First-principles data

Within HSE06@PBE, ZnCd$_{2}$MgSe$_{4}$ in Pm, No. 6 is found to have a calculated band gap of 1.81 eV.

BiInAg$_{4}$ in R3, No. 146 was studied in PBEsol, where its calculated band gap equals 0.00 eV.

PbSi$_{2}$S in Cm, No. 8 (external pressure of 4.5 GPa) was studied in r2SCAN+rVV10, where its calculated band gap equals 0.00 eV.

tetragonal HfO$_{2}$ (biaxially strained by -1.2% in the (001) plane) was studied in GW (G₀W₀@LDA), where its calculated band gap equals 6.49 eV. Experimentally, unstrained HfO2 (monoclinic, P21/c) has a band gap of 5.31 eV (powder, 300 K, diffuse reflectance).

Within PBEsol, a 2D slab of Sb$_{4}$Ga$_{2}$Se$_{6}$Te$_{3}$ (both in-plane lattice constants changed by +4%) is found to have a calculated band gap of 0.53 eV.

Within PBEsol, ordered In$_{0.4}$Ga$_{0.6}$As in I$\bar{4}$m2, No. 119 (uniaxial strain ε = +1.5% along [110]) is found to have a calculated band gap of 0.00 eV. Experimentally, In0.4Ga0.6As (alloy, F-43m) has a band gap of 0.9 eV (polycrystal, direct, n-type, extrapolated to 0 K, optical absorption).

Within LDA, InF$_{3}$ in R$\bar{3}$c, No. 167 is found to have a calculated band gap of 4.00 eV. As measured, InF3 (R-3c) has a band gap of 8.2 eV.

Al$_{8}$C$_{4}$S$_{3}$O in R3m, No. 160 (biaxially strained by +1% in the (0001) plane) was studied in HSE06@PBE, where its calculated band gap equals 1.28 eV.

ordered Si$_{0.25}$Ge$_{0.75}$O$_{2}$ in Immm, No. 71 (biaxially strained by -3% in the (001) plane) was studied in HSE06@PBE, where its calculated band gap equals 4.60 eV.

Within LDA, ZnMnTe2 in Pmmm (+2.25% biaxial strain in the (010) plane, other dimensions held) is found to have a calculated band gap of 0.00 eV. As measured, unstrained ZnMnTe2 (alloy, F-43m) has an optical gap of 2.0 eV (UV-vis-NIR absorption edge).

YLuSbBi in R3m, No. 160 was studied in PBE, where its calculated band gap equals 0.00 eV.

Al$_{2}$In$_{2}$SbPAs$_{2}$ in P1, No. 1 (P1 ordering, 56% unlike pairs) was studied in HSE06@PBE, where its calculated band gap equals 1.11 eV.

A 2D slab of GaTe (both in-plane lattice constants changed by +1.5%) was studied in HSE06, where its calculated band gap equals 2.13 eV.

Within revPBE, CdCl2 in Pnnm (on the lattice of CaCl2) is found to have a calculated band gap of 2.32 eV. When unstrained CdCl2 (R-3m) is measured, the band gap is 6.4 eV (single crystal, near-normal-incidence reflectance).

ordered ZnS$_{0.5}$Se$_{0.5}$ in P$\bar{4}$m2, No. 115 (biaxially strained by +1.5% in the (110) plane) was studied in HSE06@PBE, where its calculated band gap equals 2.37 eV.

GaP in P6$_{3}$mc, No. 186 (with the lattice vectors of InP) was studied in WC, where its calculated band gap equals 0.00 eV. Experimentally, unstrained GaP (phase not stated) has a band gap of 2.24 eV (indirect, fundamental absorption edge).

AlScBi$_{2}$O$_{6}$ in P$\bar{6}$m2, No. 187 was studied in AM05, where its calculated band gap equals 1.21 eV.

Within LAK, Pd$_{2}$GeIn in C222, No. 21 is found to have a calculated band gap of 0.00 eV.

PAsO4 in Pnma was studied in HSE06@PBE, where its calculated band gap equals 6.40 eV.

ordered Hf$_{0.25}$Zr$_{0.75}$O$_{2}$ in P$\bar{4}$m2, No. 115 (+6.75% [001]/[110] shear strain) was studied in LDA, where its calculated band gap equals 4.02 eV.

GeSi$_{2}$O$_{6}$ in C222, No. 21 (biaxially strained by -1% in the (001) plane) was studied in HSE06@PBE, where its calculated band gap equals 6.41 eV.

CdBeSi$_{2}$P$_{4}$ in I$\bar{4}$, No. 82 was studied in HSE06@PBE, where its calculated band gap equals 2.07 eV.

Within LDA, Ni$_{2}$MnSb in P4/mmm, No. 123 (P4/mmm ordering, 67% unlike pairs) is found to have a calculated band gap of 0.00 eV.

pyrite-type CoTe$_{2}$ was studied in PBE, where its calculated band gap equals 0.00 eV. Experimentally, CoTe2 (Pnnm) has a band gap of 0 eV (a metal, no gap).